BaTi2SnO6 (Fm-3m) | DFT (PBEsol) (remark: without LO-TO splitting) | highest-frequency Γ mode without LO–TO splitting: 775 1/cm
BaHg (Pm-3m), +1% biaxial strain in the (001) plane | PET-OMat-S (machine-learned potential) (remark: without LO-TO splitting) | highest-frequency Γ mode without LO–TO splitting: 61 1/cm
cubic strontium titanate (No. 221), at 16 GPa | rigid-ion Morse (force field) (remark: without LO-TO splitting) | highest-frequency Γ mode without LO–TO splitting: 780 1/cm; vs experiment: SrTiO3 (cubic perovskite, Pm-3m) at ambient pressure: highest zone-centre phonon = 546 cm⁻¹ (earlier experimental reports)
TiSiC2 (No. 160), -1.6% uniaxial strain along [0001] | DFT (PBEsol) (remark: without LO-TO splitting) | highest-frequency Γ mode without LO–TO splitting: 770 1/cm
ZrS2, sheet, +1.5% uniaxial strain along a shortest lattice vector, other dimensions held | DFT (PBE) (remark: without LO-TO splitting) | highest-frequency Γ mode without LO–TO splitting: 328 1/cm
ZrNb5CN5 (P3m1) | PET-OMat-S (machine-learned potential) (remark: without LO-TO splitting) | highest-frequency Γ mode without LO–TO splitting: 689 1/cm
B2 CuPd (No. 221), -2% biaxial strain in the (001) plane | DFT (PBEsol) (remark: without LO-TO splitting) | highest-frequency Γ mode without LO–TO splitting: 233 1/cm
K3AgCr2O8 (P-3m1) | DFT (PBE) (remark: without LO-TO splitting) | highest-frequency Γ mode without LO–TO splitting: 955 1/cm
InGaS2, sheet, on the lattice of InGaSe2 | PET-MAD-S 1.6+D3(BJ) (machine-learned potential) (remark: without LO-TO splitting) | highest-frequency Γ mode without LO–TO splitting: 302 1/cm
Al3InP4 (P-43m) | DFT (PBEsol) (remark: without LO-TO splitting) | highest-frequency Γ mode without LO–TO splitting: 424 1/cm
wurtzite zinc sulfide (No. 186), -2% biaxial strain in the (0001) plane | DFT (PBE) (remark: without LO-TO splitting) | highest-frequency Γ mode without LO–TO splitting: 328 1/cm; vs experiment: unstrained ZnS (F-43m): highest zone-centre phonon = 277 cm⁻¹ (Raman scattering at room temperature)
CuAu-ordered GaAs0.5Sb0.5 (No. 115), -2.4% biaxial strain in the (001) plane | MACE-MPA-0 (machine-learned potential) (remark: without LO-TO splitting) | highest-frequency Γ mode without LO–TO splitting: 235 1/cm